a (010)-oriented orthorhombic cesium lead tribromide surface [Pnma, no. 62] (d_slab = 6.8 Å) was studied in PBE+D3, where its theoretical VBM–CBM gap equals 3.48 eV.
Within PBE0@PBE, the (001) surface of argutite (germanium oxide) (d_slab = 5.8 Å) is found to have a theoretical VBM–CBM gap of 4.93 eV. When bulk GeO2 (rutile, P42/mnm) is measured, the band gap is 4.6 eV (single crystal, spectroscopic ellipsometry).
In3Al2AsSb4 [Imm2] was studied in BLYP+D3(BJ), where its theoretical VBM–CBM gap equals 0.16 eV.
The (110) surface of Ru2Co3Si5 [P4/mmm] (4.1 Å film) was studied in PBE, where its theoretical VBM–CBM gap equals 0.00 eV.
a (010)-oriented HfZrSi2 surface [Pmc21, no. 26] (d_slab = 10.6 Å) was studied in PBEsol, where its theoretical VBM–CBM gap equals 0.00 eV.
Within HSE06@PBE, Bi3SbS2TeSe3 [Cm, no. 8] is found to have a theoretical VBM–CBM gap of 0.61 eV.
Al5InAs3P3 [P1, no. 1] was studied in SCAN, where its theoretical VBM–CBM gap equals 1.78 eV.
a (010)-oriented bismuth selenide iodide surface [Pnma, no. 62] (d_slab = 6.3 Å) was studied in HSE06, where its theoretical VBM–CBM gap equals 1.85 eV. Experimentally, bulk BiSeI (SbSI type, Pnma) has a band gap of 1.32 eV.
ZrTi2SnS8 [P2, no. 3] was studied in LDA (remark: doubtful: the cell's symmetry or starting geometry may have kept it from a lower structure), where its theoretical VBM–CBM gap equals 0.00 eV.
a (11-20)-oriented w-boron nitride surface (d_slab = 6.4 Å) was studied in HSE03, where its theoretical VBM–CBM gap equals 4.75 eV. As measured, bulk BN (phase not stated) has a band gap of 6.4 eV (300 K, indirect).
An atomically thin sheet of WMoTe4 [Pmma, no. 51] (1-layer slab) was studied in LDA (VWN), where its theoretical VBM–CBM gap equals 1.11 eV.
Within HSE06@PBE, SnO2 [P3221] is found to have a theoretical VBM–CBM gap of 3.43 eV. In the lab, SnO2 (P42/mnm) shows a band gap of 3.47 eV (298 K).